DFT results

NbHfSeSTe2, free-standing 2D crystal, +4.8% in-plane uniaxial strain perpendicular to the shortest lattice vector, other dimensions fixed / PBEsol (remark: doubtful) / average DOS within approximately ±0.2 eV of the Fermi level 0.615 states/eV per atom
perovskite magnesium metagermanate in Pnma, under biaxial strain of +1% in the (001) plane, other dimensions fixed / PBEsol / nearest-neighbor distance averaged over all atoms 1.939 Å / d_min(Mg–first shell) 2.044 Å / d_max from Mg to its first coordination shell 2.121 Å
monoclinic ordered Si0.5Ge0.5 in Pm, -3% uniaxial strain parallel to [001] / PBEsol / unit-cell parameter a 6.780 Å / lattice constant b 3.970 Å / lattice constant c 6.595 Å / density 3.966 g/cm3 / nearest-neighbor distance averaged over all atoms 2.369 Å / d_min(Si–first shell) 2.345 Å
TiSSe, free-standing 2D crystal, fixed MoSSe cell / PBEsol / workfunction 5.67 eV
rhombohedral Cs2FI in R-3m, at p = 1.5 GPa / PBE0@PBE / calculated Eg 5.42 eV
tetragonal tungsten disulfide in P42/mnm / LDA / formation energy -0.64 eV per atom; vs experimental value: WS2 (C7, P63/mmc): formation enthalpy = -259.4 kJ/mol (298.15 K)
PbGeSiO6 in P2 / optB88-vdW / electron effective mass m* 0.64 m0
GaAl2PAs2 in Cm / r2SCAN / direction-averaged hole mass mh (harmonic mean) 0.255 m0
HfSn3O8 in C222, -0.75% biaxial strain in the (001) plane / r2SCAN / unit-cell parameter a 5.594 Å / lattice constant b 10.31 Å / lattice constant c 5.686 Å / density 6.710 g/cm3 / nearest-neighbor distance averaged over all atoms 2.051 Å / d_min(Hf–first shell) 2.050 Å
PbO in P63/mmc / optB88-vdW / cell volume per atom 18.2 A^3/atom; vs experimental value: PbO (P4/nmm): volume = 19.65 Å³/atom (30 K, diffraction)
trigonal CrMoC2 in P-3m1 / MACE-MPA-0 (machine-learned potential) / cell volume per atom 9.5 A^3/atom
monoclinic SnGeSi4 in Cm, +1.6% uniaxial strain parallel to [100] / MACE-MPA-0 (machine-learned potential) / strain energy 1.941 meV atom⁻¹ / tension-positive uniaxial stress 1.561 GPa
tetragonal ordered Ba0.5Ca0.5WO4 in I-4 / PBEsol (remark: doubtful) / electron effective mass m* 2.05 m0
hexagonal ordered YIn0.5Ga0.5O3 in P-6m2, at p = 6 GPa / LDA / electron effective mass m* 0.39 m0
tetragonal ordered Na2S0.5Se0.5 in P4/mmm / r2SCAN+D3(BJ) / cell volume per atom 23.9 A^3/atom
orthorhombic Ge2NF in Pmn21 / rev-vdW-DF2 / direction-averaged hole mass mh (harmonic mean) 0.729 m0
wurtzite AlAs in P63mc / PET-OMat-S (machine-learned potential) / cell volume per atom 23.6 A^3/atom; vs experimental value: AlAs (F-43m): volume = 22.67 Å³/atom (diffraction)
hexagonal MoHfN2 in P-6m2 / PET-MAD-S 1.6 (machine-learned potential) (remark: without LO-TO splitting) / highest phonon wavenumber at q = 0 (without LO–TO splitting) 655 1/cm
monoclinic VW3Si8 in C2/m / PBEsol / mean bond length between the V site and its 10 nearest neighbours 2.580 Å
orthorhombic Al3CuNiCo in Amm2 / LAK / average DOS within approximately ±0.2 eV of the Fermi level 0.385 states/eV per atom
hexagonal Sb3NTe3 in P-62m / PBEsol / cell volume per atom 28.8 A^3/atom
WTeSe, sheet, +0.75% biaxial strain in its plane / PBEsol / nearest-neighbor distance averaged over all atoms 2.588 Å / vertical distance between the top and bottom atoms 3.744 Å / d_min(W–first shell) 2.528 Å / d_max from W to its first coordination shell 2.712 Å
Mg4I5Br3, sheet, +3% biaxial strain in its plane / PBE / ionization energy 6.73 eV
tetragonal SnAl2BaO6 in P4/mmm / MACE-MPA-0 (machine-learned potential) / cell volume per atom 11.3 A^3/atom
rhombohedral ordered Sn0.2Si0.8C in R3m / PET-OMAD-S+D3(BJ) (machine-learned potential) / cell volume per atom 11.2 A^3/atom
trigonal ordered Mg0.25Cd0.5Zn0.25Te in P3m1 / LDA / direction-averaged hole mass mh (harmonic mean) 0.224 m0
trigonal Nb2V3HfN6 in P3m1 / MACE-MPA-0 (machine-learned potential) / G_Hill 80.88 GPa / isotropic Young's modulus in the Voigt–Reuss–Hill (VRH) scheme 221.2 GPa / C11 380.0 GPa / C12 199.6 GPa / C13 239.2 GPa / C33 388.3 GPa
tetragonal Ti2La3N3O4 in I-4m2, at p = 12 GPa / PBEsol / electron effective mass m* 0.39 m0
monoclinic ordered Zn0.5Cd0.5WO4 in P2, +0.8% uniaxial strain parallel to [100] / PBE / electron effective mass m* 1.69 m0
Ba2ZrSnO6 in Fm-3m, +1.5% uniaxial strain along [111] / optB88-vdW / electron effective mass m* 0.45 m0
trigonal Al2GaN3 in P3m1, +3% strain along the [0001] axis, no transverse cell relaxation / PBEsol (remark: doubtful) / direction-averaged hole mass mh (harmonic mean) 0.548 m0
monoclinic PbSi5C2Ge4 in Pm, fixed SnSi5C2Ge4 cell / PW91 (remark: doubtful) / average DOS within approximately ±0.4 eV of the Fermi level 0.226 states/eV per atom